First-principles data

compound, space group, case, experimental value, theory, remark, atomic volume [Å^3/atom]
rock-salt ScSb, Fm-3m, -, volume = 24.87 Å³/atom (diffraction), MACE-MPA-0 (machine-learned potential), -, 25.6
InGaN2, R3m, +1% axial strain in the [0001] direction, -, DFT-PBEsol, -, 13.4
WC-type niobium nitride, P-6m2, -1% axial strain in the [11-20] direction, unstrained NbN (P-6m2): volume = 10.44 Å³/atom (diffraction), DFT-PBEsol, -, 10.6
niningerite (magnesium sulfide), -, -, volume = 17.61 Å³/atom (diffraction), DFT-PBE, -, 17.8
zincblende cadmium telluride, F-43m, "(001) biaxial strain, ε = +1.2%", unstrained CdTe (F-43m): volume = 34.01 Å³/atom (diffraction), MACE-MPA-0 (machine-learned potential), -, 37.1
CaCu2Si2, I4/mmm, -, volume = 16.32 Å³/atom (diffraction), AM05, -, 15.8
Ta3WC2, P3m1, -, -, DFT-PBEsol, -, 13.3
KLaS2 (potassium lanthanum sulfide), R-3m, -, "volume = 28.79 Å³/atom (300 K, diffraction)", PET-OMAD-S (machine-learned potential), -, 28.3
ZrCoBi, F-43m, -, -, PET-OMat-S (machine-learned potential), -, 20.1
fluorite-type cobalt disilicide, Fm-3m, external pressure of 20 GPa, CoSi2 (Fm-3m) at ambient pressure: volume = 12.87 Å³/atom (diffraction), vdW-DF-cx, -, 11.7
Pt, Fm-3m, +1.5% uniaxial strain along [110], unstrained Pt (Fm-3m): volume = 15.09 Å³/atom (diffraction), DFT (LDA), -, 14.7
fluorite calcium fluoride, -, -, volume = 13.59 Å³/atom (diffraction), DFT (r2SCAN), -, 13.4
zinc-blende CdS, F-43m, -, volume = 24.81 Å³/atom (diffraction), DFT-PBEsol, -, 24.8
TiTaNb2N4, P4mm, -, -, PET-OMat-S (machine-learned potential), -, 10.7
SrPt2, Fd-3m, -, -, MACE-MPA-0 (machine-learned potential), -, 20.4
rocksalt calcium sulfide, -, -, volume = 23.03 Å³/atom (diffraction), MACE-MPA-0 (machine-learned potential), -, 23.4
cubic gallium arsenide, -, external pressure of 4 GPa, GaAs (F-43m) at ambient pressure: volume = 22.59 Å³/atom (diffraction), GFN1-xTB (tight binding), -, 22.6
InAlP2, P-4m2, -, -, DFT-PBEsol, -, 22.8
cubic diamond (carbon), -, -0.8% axial strain in the [001] direction, unstrained C (Fd-3m): volume = 5.67 Å³/atom (diffraction), RPBE, -, 5.7
B2 AuZn, -, -, volume = 16.23 Å³/atom (diffraction), CHGNet 0.3.0 (machine-learned potential), -, 16.3
Hf2ZrCN2, P-3m1, -, -, DFT (r2SCAN), -, 12.1
sphalerite zinc selenide, -, external pressure of 1.5 GPa, ZnSe (F-43m) at ambient pressure: volume = 22.55 Å³/atom (diffraction), AM05, -, 21.9
zincblende aluminum arsenide, -, -, volume = 22.67 Å³/atom (diffraction), r²SCAN+D3(BJ), -, 22.6
CaSiF6, Fm-3m, -, -, DFT-PBEsol, -, 15.3
GaAlAs2, P3m1, +1.2% uniaxial strain along [0001], -, revTPSS, -, 23.1
3C-SiC, F-43m, -1.2% biaxial strain in the (001) plane, unstrained SiC (F-43m): volume = 10.35 Å³/atom (diffraction), GFN1-xTB (tight binding), -, 11.1
VP2 (vanadium diphosphide), P6/mmm, -, -, DFT-PBEsol, -, 12.6
LiGa, Fd-3m, -, volume = 14.54 Å³/atom (diffraction), DFT-PBEsol, doubtful, 14.6
cubic perovskite lithium barium fluoride, -, external pressure of 6 GPa, -, rev-vdW-DF2, -, 11.9
B2 WMo, -, -, -, DFT-PBE, -, 15.9
perovskite KZnF3, Pm-3m, -, volume = 13.29 Å³/atom (diffraction), DFT (LDA), -, 12.6
α-quartz silica, P3121, external pressure of 8 GPa, SiO2 (P3121) at ambient pressure: volume = 12.62 Å³/atom (diffraction), DFT-PBEsol, -, 10.9